DFT results

Calculations on FeSeS (Pmn2₁) with PET-OMat-S (machine-learned potential) yield a bulk modulus of 133 GPa. Calculations on Fr2KYI6 (Fm-3m) (on the lattice of Fr2KYBr6) with DFT-r2SCAN yield a minimum optical phonon frequency ω_min at the Γ point (imaginary modes negative) of -30.96 cm-1, an average ε∞ of 3.703, a mean long-wavelength refractive index of 1.924 and an optical anisotropy Δn (ne − no) of 0.000. Calculations on CsLaO2 (P63/mmc) with DD-r²SCANH+SOC yield a computed lowest direct bandgap of 5.282 eV. Calculations on germanium(IV) sulfide (P3₁21) with optB88-vdW yield an average volume per atom of 23.4 Å³/atom. When GeS2 (I-42d) is measured, the volume is 22.88 Å³/atom (diffraction). Calculations on MgCdZn2Te4 (P-4m2) with DFT-r2SCAN yield a hole effective mass (harmonic mean over directions) of 0.294 m₀. Calculations on In₂B₂AsP₃ (P3m1) with PET-OMAD-S (machine-learned potential) yield a minimum optical phonon frequency ω_min at the Γ point (imaginary modes negative) of -33.15 cm-1. Calculations on Ba₃GeO₅ (P4̄3m) with SevenNet-l3i5 (machine-learned potential) yield a longitudinal sound speed in the polycrystalline material of 4.439 km s⁻¹, a vt (polycrystal) of 2.136 km s⁻¹ and a Debye temperature derived from elastic moduli of 263.4 K. With r²SCAN+rVV10, we obtain for HgZn₃STe₃ (Amm2) a formation energy per atom of -0.49 eV per atom. Calculations on ScInAl2N4 (P-4m2) with PET-MAD-S 1.6 (machine-learned potential) yield a minimum optical phonon frequency ω_min at the Γ point (imaginary modes negative) of 127.9 cm-1, a lattice thermal conductivity at 300 K, averaged over x, y and z of 70.03 W/(m·K), a lattice thermal conductivity perpendicular to the c axis at 300 K of 88.44 W/(m·K), a lattice thermal conductivity κL along c at 300 K of 33.21 W/(m·K) and an average κL at 300 K (isotopically pure) of 70.32 W/(m·K). With rVV10, we obtain for VSn₂S₂Se₄ (P3m1) a minimum optical phonon frequency ω_min at the Γ point (imaginary modes negative) of -112.4 cm-1. With DFT (LDA), we obtain for lanthanum vanadate (I4₁/a) (initial space group C2/c) an energy per atom referenced to the I41/amd structure of 7.98 meV/atom. Calculations on Al2BP2As (I-4m2) (-1.6% biaxial strain in the (001) plane) with PET-OMat-S (machine-learned potential) yield an average volume per atom of 18.0 Å³/atom. With PET-MAD-S 1.6 (machine-learned potential), we obtain for CsHgInCl6 (P312) a Hill shear modulus of 6.09 GPa, a Young's modulus E in the Hill approximation of 16.39 GPa, a c11 of 30.27 GPa, a c12 of 17.91 GPa, a c13 of 12.13 GPa and a c33 of 20.64 GPa. With DFT-HSE06, we obtain for Ca₂AgIn (P4/mmm) a computed band gap Eg of 0.00 eV. Calculations on Cu7Ga (Fm-3m) with vdW-DF (remark: doubtful: the k-mesh, or the interpolation on it, may be too coarse) yield an average DOS within approximately ±0.2 eV of the Fermi level of 0.248 states/eV per atom. Calculations on FeRh2Sn (I4/mmm) with GAM yield a computed band gap Eg of 0.00 eV. Calculations on MoRh₂Al₃ (P4/mmm) with DFT-r2SCAN yield an average volume per atom of 13.8 Å³/atom. With DFT-PBEsol, we obtain for Ti3RhAl3Sn2 (P-62m) a bulk modulus of 113 GPa. With r²SCANh, we obtain for KScPo₂ (P6₃/mmc) a computed band gap Eg of 1.49 eV. With PBE0-1/3, we obtain for manganese(II) telluride (Cmc2₁) a maximum spin magnetic moment on a single atom of 4.673 μ_B. In the lab, MnTe (NiAs type, P63/mmc) shows an ordered moment of 5 μB (for Mn). Calculations on GaAl₂N₃ (P6₃mc) (at 4 gigapascals) with DFT-PBEsol yield an average volume per atom of 10.6 Å³/atom. With DFT (LDA), we obtain for WNi₃In₂ (P4/mmm) (remark: without LO-TO splitting) a top zone-centre optical mode of 233 cm-1. Calculations on BaAuSn (P6₃/mmc) with DFT-r2SCAN (remark: without LO-TO splitting) yield a top zone-centre optical mode of 150 cm-1. Calculations on Mg₂AgInSe₄ (Cm) with Hartree-Fock yield an average volume per atom of 29.3 Å³/atom. With DFT-PBEsol, we obtain for Mo₃Al (Immm) a minimum optical phonon frequency ω_min at the Γ point (imaginary modes negative) of 160.2 cm-1, an electron-phonon mass enhancement parameter λ of 0.559 and an electron MFP at 300 K of 4.162 nm. Calculations on Cd₂Hg₂SSe₃ (P3m1) with HISS+SOC yield an average electron effective mass of 0.08 m₀. With HISS, we obtain for HgZn₂SeTe₂ (Imm2) (uniaxial strain ε = +1% along [010]) a computed band gap Eg of 1.41 eV. Calculations on BaSr3O4 (Pm-3m) (at 2 GPa) with DFT-PBEsol yield a minimum optical phonon frequency ω_min at the Γ point (imaginary modes negative) of 78.96 cm-1, a lattice thermal conductivity at 300 K, averaged over x, y and z of 4.841 W/(m·K) and an average κL at 300 K (isotopically pure) of 4.850 W/(m·K). With DFT (LDA), we obtain for TiSnS₄ (P3m1) (-3% biaxial strain parallel to (0001)) a total energy per atom referenced to zero strain of 20.66 meV/atom and an average in-plane stress (tensile positive) of -5.593 GPa. Calculations on BeCdGe₂P₄ (I4̄) with MS0 yield a computed band gap Eg of 1.54 eV. Calculations on Ag₂TeI₄ (I4/m) (+0.8% biaxial strain parallel to (100)) with DFT-r2SCAN yield a minimum optical phonon frequency ω_min at the Γ point (imaginary modes negative) of 31.97 cm-1. Calculations on Fe2Co3Si (P-3m1) with DFT-HSE06 yield a vt (polycrystal) of 3.958 km s⁻¹ and a Debye temperature derived from elastic moduli of 582.5 K.